Crystal; Space group; Case; Method; Volume [Å³ per atom]; measured
tetragonal GaAu6Pd; I4/mmm; -; HSE06; 16.9; -
orthorhombic RhHfGe; Pnma; -; PET-OMAD-S (machine-learned potential); 16.1; -
double perovskite OsCdBa2O6; -; -; r²SCAN; 14.6; -
PbSn2Se3; Immm; -; GGA-PBEsol; 27.0; -
rock-salt HfN; Fm-3m; uniaxially strained by +1.2% along [111]; HSE06; 11.6; unstrained HfN (Fm-3m): volume = 11.53 Å³/atom (diffraction)
rhombohedral SnCdSTe; R3m; -; SevenNet-l3i5 (machine-learned potential); 26.6; -
orthorhombic SnO; Pmn21; -; rev-vdW-DF2; 19.0; SnO (P4/nmm): volume = 17.46 Å³/atom (diffraction)
cubic ReU3O12; Im-3m; -; r²SCAN; 16.8; -
orthorhombic NiPt4RuSi4; Amm2; -; PET-OMat-S (machine-learned potential); 14.5; -
PtTi; P4/mmm; -; r²SCAN; 15.3; PtTi (Pm-3m): volume = 16.26 Å³/atom (diffraction)
CH3Cl3Sn; Pnma; -; PET-MAD-S 1.6+D3(BJ) (machine-learned potential); 19.3; volume = 20.38 Å³/atom (293 K, diffraction)
tetragonal AlNi4Zr5; P4/m; uniaxially strained by +0.8% along [110]; GGA-PBEsol; 16.6; -
tetragonal Al2Ga2NAs3; P-4m2; -; SevenNet-l3i5 (machine-learned potential); 20.1; -
rhombohedral Ti2Al3Ta2; R-3m; -; EAM (force field); 18.2; -
tetragonal Ga5IrU; P4/mmm; uniaxially strained by +0.5% along [100]; GGA-PBEsol; 17.5; unstrained Ga5IrU (P4/mmm): volume = 17.96 Å³/atom (diffraction)
hexagonal CuAgNa2Te2; P-6m2; -; mBEEF; 25.4; -
Nb2Co7; C2/m; -1.6% biaxial strain in the (100) plane; MACE-MPA-0 (machine-learned potential); 12.1; -
MoNi4; I4/m; -0.75% uniaxial strain along [110]; GGA-PBEsol; 11.2; unstrained MoNi4 (I4/m): volume = 11.66 Å³/atom (diffraction)
hexagonal SrNa4CS; P-6m2; -; GGA-PBEsol; 23.3; -
Cu4AlGa2BS8; C2; -0.5% biaxial strain in the (001) plane; MACE-MPA-0 (machine-learned potential); 17.6; -
Sc4RhAg3; P4/mmm; -; PET-OMAD-S (machine-learned potential); 18.5; -
delafossite CuAlO2; R-3m; +2% uniaxial strain along [1-100]; r²SCAN; 10.0; unstrained CuAlO2 (R-3m): volume = 10.04 Å³/atom (diffraction)
tetragonal Rh4Cr3; I4/mmm; (001) in-plane biaxial strain of +1.5%; PET-OMat-S (machine-learned potential); 13.3; -
orthorhombic ordered Sn0.5Ge0.5O2; Cmmm; -; rigid-ion Morse (force field); 10.6; -